Simulation summary

According to GW (G0W0@PBE), zirconium hafnium oxide (Zr₃HfO₈) in P-4m2, tetragonal ((001) plane strained biaxially by +1.5%) has a calculated minimum direct band gap of 5.449 eV. According to HSE06@PBE, magnesium zinc oxide (MgZn₅O₆) in Cm, monoclinic (+2.4% [100] uniaxial strain) has a calculated band-gap energy of 2.8 eV. When La2O3 (C-form, Ia-3) is measured, the optical gap is 5.6 eV (film, onset of strong absorption, UV absorption edge). At the r²SCANh+D4 level, hexagonal lanthana shows a calculated minimum direct band gap of 5.193 eV. At the PBEsol level, gallium aluminum arsenide (Ga₃AlAs₄) in Pmm2, orthorhombic ((100) plane strained biaxially by +1%) shows a maximum first-shell Ga–neighbour separation r_max of 2.474 Å and an ε_zz (z normal to the (100) plane) of -0.541 %. According to PW91, tantalum tungsten oxide (TaWO₄) in Cmmm, orthorhombic has a D(E) averaged from about 0.2 eV below to about 0.2 eV above E_F of 0.448 states/eV per atom. According to PBE+U, silver nickel chromium oxide (Ag₂NiCr₃O₈) in R-3m, rhombohedral has a magnetic moment per atom of 0.6 μB/atom. According to PET-MAD-S 1.6 (machine-learned potential), In4P3As in Pmm2 has an atomic volume of 26 Å^3/atom. According to PET-MAD-S 1.6 (machine-learned potential), Sn₂GeSi₇ in Imm2, orthorhombic has a Debye temperature from elastic constants of 397.1 K. At the PBEsol level, zirconium tantalum iridium silicide (ZrTa₂IrSi₄) in Pm, monoclinic shows an atomic volume of 15 Å^3/atom. As measured, unstrained AlN (P63mc) has a volume of 10.43 Å³/atom (diffraction). According to MEAM (force field), 2H-aluminum nitride (-0.8% [0001] uniaxial strain) has an atomic volume of 10 Å^3/atom. Experimentally, unstrained RuAl (Pm-3m) has a volume of 13.39 Å³/atom (diffraction). At the PBE level, B2 ruthenium aluminide (-2.4% [001] uniaxial strain) shows an atomic volume of 13 Å^3/atom. At the PBE level, a two-dimensional crystal of molybdenum rhenium sulfide (MoReS₄) shows an electron work function of 4.5 eV. According to PBE+D3, monoclinic indium monoselenide (+0.75% [010] uniaxial strain) has a lowest Γ-point phonon frequency excluding acoustic modes (imaginary reported as negative) of 49.62 cm^-1. According to r²SCAN, scandium indium nitride (ScIn₂N₃) in Cmc2₁, orthorhombic (-0.5% [001] uniaxial strain) has a calculated band-gap energy of 1.9 eV. At the GFN1-xTB (tight binding) level, WC-type vanadium nitride (+1% [1-100] uniaxial strain) (remark: without LO-TO splitting) shows a highest optical phonon frequency at Γ of 402 cm^-1. According to EAM (force field), Co2NiAg in Pmm2 has a bulk elastic modulus of 143 GPa.